Computed values

[GW (G0W0@PBE)] ordered Ga0.75Al0.25P (#38), (001)-plane biaxial strain: +0.75%: calculated Eg = 2.00 eV
[PBEsol] PbSnSeTe (#123), 1 GPa: calculated Eg = 0.00 eV
[LDA (VWN)] tungsten silicide WSi2 (#225): calculated Eg = 0.00 eV; vs expt.: WSi2 (hexagonal, P6222): band gap 0.4 eV (film, thermal gap from intrinsic region above 800 K, metastable phase, sheet resistivity vs temperature)
[HSE06@PBE] gallium aluminum antimonide Ga2AlSb3 (#44): calculated Eg = 0.79 eV
[PBEsol] Ag-Pd-Au-Sn compound Ag4PdAuSn2 (#6), in the unit cell of Ag4PdNiSn2: calculated Eg = 0.00 eV
[r2SCANh] alpha-quartz SiO2: calculated Eg = 7.42 eV; vs expt.: band gap 9.0 eV (quartz, approximate)
[PBE] PdCo2RuGe2 (P-6m2), at 5 GPa: calculated Eg = 0.00 eV
[HSE06] WCrS2Se2 (P3m1): calculated Eg = 0.53 eV
[HSE06@PBE] ordered Cd0.5Zn0.5SnO2 (#99), 3 GPa: calculated Eg = 1.63 eV
[revPBE+D3(BJ)] orthorhombic perovskite SrSnO3 (#62), -1% axial strain in the [010] direction: calculated Eg = 1.77 eV; vs expt.: unstrained SrSnO3 (Pnma): band gap 3.9 eV (powder, 295 K, UV-Vis-NIR reflectance)
[SCAN] zirconium cobalt germanide ZrCo6Ge6 (#191): calculated Eg = 0.00 eV
[PBE] Ta4VC5 (I4/mmm), +2% uniaxial strain along [100]: calculated Eg = 0.00 eV
[PBE+rVV10L] MoSSe (#156), (0001)-plane biaxial strain: -3%: calculated Eg = 0.58 eV; vs expt.: MoSSe (P3m1): band gap 1.96 eV (film, 1 layer, 13 K, scanning tunnelling spectroscopy)
[HSE06] MgNiTi2O6 (R3), +2% biaxial strain in the (0001) plane, other dimensions held: calculated Eg = 4.44 eV
[PBEsol] titanium chromium nitride Ti5Cr2N7 (#12), ordered, space group C2/m, 48% unlike pairs: calculated Eg = 0.00 eV
[HSE06] tetragonal PbTiO3 (P4mm), on the lattice of BaTiO3: calculated Eg = 3.11 eV
[PBEsol] CdBeSeTe (P3m1): calculated Eg = 0.28 eV
[PBE] L12 Ni3Fe (Pm-3m), +1% uniaxial strain along [001]: calculated Eg = 0.00 eV
[HSE06] RbLuSe2 (R-3m): calculated Eg = 2.91 eV
[r2SCAN+rVV10] KSb2NbO6 (#99): calculated Eg = 0.99 eV
[LDA] ordered SnS0.8Se0.2 (#71): calculated Eg = 0.00 eV; vs expt.: SnS0.8Se0.2 (alloy, orthorhombic, Pnma): smallest direct gap 1.2 eV (film, UV-Vis transmission)
[PBE0] sodium yttrium copper sulfide NaY2CuS4 (#63), +1.5% axial strain in the [001] direction: calculated Eg = 2.55 eV
[PBE] magnesium iron fluoride MgFeF4 (#65), -0.75% axial strain in the [001] direction: calculated Eg = 0.00 eV
[PBE0@PBE] Sn3SiO8 (Cmmm): calculated Eg = 3.46 eV